DFT results

compound, symmetry, case, theory, remark, mean atomic volume [Å3/atom], experimental value
4H-Ge, -, (10-10)-plane biaxial strain: +1.5%, GFN1-xTB (tight binding), -, 24.8, "unstrained Ge (Fd-3m): volume 22.64 Å³/atom (298 K, diffraction)"
MoTi3V2N6, Pmm2, -, GFN1-xTB (tight binding), doubtful: it relaxed to a cell whose proportions differ from the given one's by over 8%, 8.3, -